DFT results

rhombohedral Sc₂S₂Se in No. 166 by DFT-LDA -> bulk modulus B 43 GPa
Ba2TiMoO6 in Fm-3m by GGA-PBEsol -> heat of formation -2.92 eV per atom
double perovskite YBa₂SbO₆, sheared by +6.75% between the [110] and [001] axes by HSE06 hybrid DFT -> theoretical smallest direct gap 5.684 eV, strain energy 16.01 meV/atom, σ_shear 5.083 GPa
tetragonal GaAlCu₂Y in No. 107 by vdW-DF2 -> heat of formation -0.38 eV per atom
cubic Ir₄ScMg in No. 216, constrained to the MgYIr₄ lattice by SCAN+rVV10 -> DOS within ~0.2 eV of EF 0.894 states/eV per atom
SiSn in Pm-3m by TASK -> DOS within ~0.2 eV of EF 0.477 states/eV per atom, mean Fermi speed 15.14 10⁵ m/s
CrRu2ZnCd in Pmmn, on the lattice of CrRu2ZnGa by r2SCAN meta-GGA -> theoretical electronic band gap 0.00 eV
trigonal CrRhTlO₆ in No. 149 by BLYP (remark: doubtful) -> theoretical electronic band gap 0.00 eV
tetragonal Al₄InMn₅ in No. 123 by GGA-PBEsol -> magnetization M 1.15 μB/atom
tetragonal Cu₅PO₄Te in No. 129 by MACE-MPA-0 (machine-learned potential) -> wavenumber of the lowest-lying optical phonon at the Brillouin zone centre (negative if imaginary) -49.06 cm-1
Hf4N in Cmce, at 5 GPa by MS-PBEl -> DOS within ~0.2 eV of EF 0.574 states/eV per atom
PuIr3B2 in P6/mmm by r²SCAN+SOC -> DOS within ~0.2 eV of EF 0.590 states/eV per atom, max. atomic spin moment ms 5.109 μ_B, maximum absolute local orbital moment 1.833 μ_B
Ag4Al3GaTe8 in Cm, -3% uniaxial strain along [001] by SevenNet-l3i5 (machine-learned potential) -> strain energy 3.172 meV/atom, uniaxial stress σ (positive in tension) -1.067 GPa
rhombohedral TiNiO₃ in No. 155, R32 chemical order, 88% hetero-pairs by GGA-PBEsol (remark: not the ground state) -> max. atomic spin moment ms 1.492 μ_B; vs observed: TiNiO3 (R-3): ordered moment 2.25 μB (powder, for Ni, neutron diffraction)
monoclinic Mo₂As₃ in No. 12, -0.8% (001) biaxial strain by HSE06 hybrid DFT -> theoretical electronic band gap 0.00 eV
trigonal PdCo₅ in No. 164 by GGA-PBEsol (remark: doubtful: the average over energy may be far from the value at the Fermi level itself, and can even change the other way) -> DOS within ~0.2 eV of EF 1.092 states/eV per atom, DOS spin polarization near EF -70.56 %
orthorhombic PtMgSi in No. 62 by r2SCAN meta-GGA -> lattice parameter a 6.519 Å, cell parameter along the b axis 4.066 Å, c 7.224 Å, mass density 8.584 g/cm³, avg. NN distance rNN 2.536 Å; vs observed: a = 6.532, b = 4.101, c = 7.175 Å (orthorhombic TiNiSi-type, 300 K, Pnma setting, powder XRD, on the paper's own axes)
MoCoGaC in P-3m1 by GGA-PBEsol -> heat of formation -0.14 eV per atom
Se in C2/c by TASK -> hole effective mass (harmonic mean over directions) 0.687 m0; vs observed: Se (trigonal, P3121): hole mass 1.4 m_e (density-of-states)
rhombohedral Al₄Cu₂Fe in No. 166, R3̄m chemical order, 50% hetero-pairs by r2SCAN meta-GGA (remark: doubtful: the average over energy may be far from the value at the Fermi level itself, and can even change the other way) -> DOS within ~0.4 eV of EF 0.400 states/eV per atom
tetragonal Sn₂IrFeLa in No. 119 by MACE-MPA-0 (machine-learned potential) (remark: not the ground state; without LO-TO splitting) -> highest optical phonon frequency at Γ 176 cm-1
monoclinic HfTl₂Cl₄Br₂ in No. 12 by HSE06 hybrid DFT -> atomic volume 32.1 A^3/atom
Mo5Cr in C2/m, +1% uniaxial strain along [010] by r2SCAN meta-GGA -> lattice parameter a 9.797 Å, cell parameter along the b axis 3.142 Å, c 6.200 Å, mass density 9.749 g/cm³, avg. NN distance rNN 2.674 Å, shortest Cr–X distance (X in the first shell) 2.664 Å
monoclinic Ga₂IrSr₂ in No. 12 by HSE06 hybrid DFT -> DOS within ~0.2 eV of EF 0.506 states/eV per atom